DFT results

With RPA, we obtain for lithium metaborate in P2<sub>1</sub>/c (based on the r2SCAN crystal structure) a ΔH<sub>f</sub> of -2.59 eV atom⁻¹. Experimentally, it has a formation enthalpy of -1022 kJ/mol (at 298 K). Calculations on CrB-type scandium monosilicide with optB86b-vdW yield a unit-cell edge length a of 3.972 Å, a b-axis length of 9.863 Å and a c-axis length of 3.656 Å. As measured, it has a = 3.988, b = 9.882, c = 3.659 Å (powder, experimental cell quoted from ICSD 42946, on the paper's own axes). Calculations on Y<sub>2</sub>Mo<sub>4</sub>O<sub>15</sub> in P2<sub>1</sub>/c with HSE06 hybrid DFT yield a V/N of 16.2 A^3/atom. When it is measured, the volume is 15.79 Å³/atom (293 K, diffraction). Calculations on KSbSe<sub>2</sub> in P-1 (cell and ions relaxed in r2SCAN+rVV10) with G₀W₀@r2SCAN yield a calculated band gap of 2.45 eV.